Computed values

| Compound | Space group | observed | Theory | Formation energy [eV/atom] |
|---|---|---|---|---|
| AlB2-type ZrB$_2$ | P6/mmm, No. 191 | formation enthalpy -323 kJ/mol, or -1.12 eV/atom (298 K) | PET-MAD (a learned potential that was trained on r2SCAN), at its own relaxed structure and not DFT's | -1.07 |
| vacancy-ordered double perovskite Cs$_2$SnBr$_6$ | Fm$\bar{3}$m, No. 225 | - | r2SCAN0 | -1.50 |
| CuMnO2 | C2/m | - | r2SCAN | -1.53 |
| CsCl-type ScAg | - | formation enthalpy -52.5 kJ/mol | revPBE+D3 | -0.29 |